Q: What does EAM (force field) give for NiCo$_{2}$Fe$_{3}$ (Cmmm, No. 65) (remark: doubtful: it relaxed to a cell whose proportions differ from the given one's by over 8%)?
A: The cell volume per atom is 11.4 Å³ per atom.

Q: What does DFT (PBE) give for chalcopyrite copper aluminium diselenide?
A: The cell volume per atom is 22.3 Å³ per atom.
When it is measured, the volume is 21.54 Å³/atom (diffraction).

Task: estimate the PET-OMAD-S+D3(BJ) (machine-learned potential) result for InGaAlP3 (P3m1) (+2% biaxial strain in the (0001) plane).
Answer: cell volume per atom 22.0 Å³ per atom

Q: What does DFT (PBE) give for SnSrS$_{3}$ (R3m, No. 160)?
A: The cell volume per atom is 24.7 Å³ per atom.

Q: What does DFT (PBE) give for tetragonal zirconium oxysulfide (P4/nmm, No. 129) (biaxial ε$_{∥}$ = -1%, (001) plane)?
A: The cell volume per atom is 13.7 Å³ per atom.
Measurements on unstrained ZrOS (P213) find a volume of 15.40 Å³/atom (diffraction).

Q: What does PET-OMat-S (machine-learned potential) give for PbSiSb$_{2}$ (R3m, No. 160)?
A: The cell volume per atom is 34.6 Å³ per atom.

Q: What does DFT (PBE) give for InAl3As4 (R3m)?
A: The cell volume per atom is 25.0 Å³ per atom.

Task: estimate the PET-OMat-S (machine-learned potential) result for VTa$_{3}$O$_{10}$ (Pm, No. 6).
Answer: cell volume per atom 13.8 Å³ per atom

Task: estimate the SevenNet-l3i5 (machine-learned potential) result for lutetium mononitride (Fm-3m, No. 225).
Answer: cell volume per atom 13.4 Å³ per atom
Experiment gives it a volume of 13.53 Å³/atom (diffraction).

Task: estimate the DFT (PBE) result for NiCoSe$_{2}$ (P-3m1, No. 164) (biaxial ε$_{∥}$ = +1%, (0001) plane).
Answer: cell volume per atom 15.5 Å³ per atom

Task: estimate the DFT (PBE) result for indium (Im-3m, No. 229).
Answer: cell volume per atom 27.8 Å³ per atom
In the lab, In (I4/mmm) shows a volume of 26.02 Å³/atom (diffraction).

Q: What does DFT (PBE) give for Sn$_{2}$SSe (R-3m, No. 166)?
A: The cell volume per atom is 26.4 Å³ per atom.